Calculated properties

Q: What does HSE give for silver dicyanamide [P3_121, No. 152]?
A: The calculated bandgap energy is 4.4 eV.

Q: What does HSE give for Ag2MgSnTe4 [I-42m, No. 121]?
A: The calculated bandgap energy is 0.8 eV.

Task: estimate the r²SCAN result for Hf9Mo4Fe [P63/mmc].
Answer: calculated bandgap energy 0.0 eV

Task: estimate the r²SCAN result for Lu8AgGe3O20 [P1, No. 1].
Answer: calculated bandgap energy 0.9 eV

Task: estimate the DD-RSH-CAM with spin-orbit coupling result for M'-lutetium tantalate [P2/c, No. 13].
Answer: calculated bandgap energy 6.9 eV

Task: estimate the r²SCAN+rVV10 result for niobium diselenide [Pmmn, No. 59].
Answer: calculated bandgap energy 0.0 eV
Experiment gives NbSe2 (P63/mmc) a band gap of 0 eV (a metal, no gap).

Q: What does r²SCAN give for MnNi6As [Fm-3m, No. 225]?
A: The calculated bandgap energy is 0.0 eV.

Task: estimate the r²SCAN result for AlZr6N4 [P63/mmc].
Answer: calculated bandgap energy 0.0 eV

Task: estimate the optB86b-vdW result for BiO2 [C2/c].
Answer: calculated bandgap energy 1.1 eV
Measurements on it find an optical gap of 2.0 eV (at an unstated temperature).

Task: estimate the HSEsol result for Y7CuIn8Te16 [Cm, No. 8].
Answer: calculated bandgap energy 0.0 eV

Q: What does HSE give for BaH2 [Pnma]?
A: The calculated bandgap energy is 3.8 eV.

Task: estimate the r²SCAN+rVV10 result for Bi24NbSb7S48 [P1].
Answer: calculated bandgap energy 0.5 eV

Task: estimate the HSE result for PbGe2O6 [P-31m, No. 162].
Answer: calculated bandgap energy 1.6 eV

Task: estimate the HSE result for Rb3BP2 [C2/c, No. 15].
Answer: calculated bandgap energy 2.4 eV

Task: estimate the HSE result for γ-tristrontium tungstate.
Answer: calculated bandgap energy 4.6 eV

Task: estimate the HSE result for CdIn4Sb4Te [P1, No. 1].
Answer: calculated bandgap energy 0.5 eV

Q: What does HSE give for ScAl16Sb15O48 [R3, No. 146]?
A: The calculated bandgap energy is 3.7 eV.

Q: What does DD-RSH-CAM with spin-orbit coupling give for Li2BaTe2 [Pnma]?
A: The calculated bandgap energy is 2.7 eV.

Q: What does HSE give for HfTa2N [P4/nmm, No. 129]?
A: The calculated bandgap energy is 0.0 eV.

Q: What does HSE06+D3 give for sodium hexachlorozirconate [R-3, No. 148]?
A: The calculated bandgap energy is 4.9 eV.

Task: estimate the HSE result for CuAlGeS4 [I-4, No. 82].
Answer: calculated bandgap energy 2.9 eV

Task: estimate the HSE result for Ba3As4 [Fdd2, No. 43].
Answer: calculated bandgap energy 1.0 eV

Task: estimate the HSE result for Cu2InBSe4 [I-42m, No. 121].
Answer: calculated bandgap energy 0.8 eV

Task: estimate the HSE result for SiO2 [C2/m].
Answer: calculated bandgap energy 7.5 eV
In experiments on SiO2 (quartz, P3121), the band gap is 9.0 eV (approximate).

Task: estimate the HSE result for low-temperature monoclinic BaBiO3 [P21/c].
Answer: calculated bandgap energy 0.7 eV

Q: What does r²SCAN give for orthorhombic DyPdAl (remark: 4f levels left out)?
A: The calculated bandgap energy is 0.0 eV.

Task: estimate the HSE result for SbBO3 [C2/c, No. 15].
Answer: calculated bandgap energy 4.8 eV

Q: What does HSE give for Sr2CeO4 [Pbam]?
A: The calculated bandgap energy is 4.2 eV.

Task: estimate the DD-r²SCANH with spin-orbit coupling result for Ga3Al8BiP12 [P1, No. 1].
Answer: calculated bandgap energy 0.9 eV

Q: What does HSE give for EuAl2Se4 [Cccm, No. 66]?
A: The calculated bandgap energy is 3.2 eV.

Task: estimate the HSE result for CaTiO3 [Amm2].
Answer: calculated bandgap energy 3.6 eV
Experiment gives CaTiO3 (Pnma) a band gap of 3.5 eV (powder).

Q: What does HSE give for Ag2HgGeSe2S2 [C2, No. 5]?
A: The calculated bandgap energy is 1.1 eV.